- LiIn2Sn (Fm-3m): rev-vdW-DF2 average volume per atom 25.1 Å³ per atom
- hexagonal close-packed potassium: DFT-PBEsol average volume per atom 70.9 Å³ per atom [measured: K (Im-3m): volume 72.23 Å³/atom (78 K, diffraction)]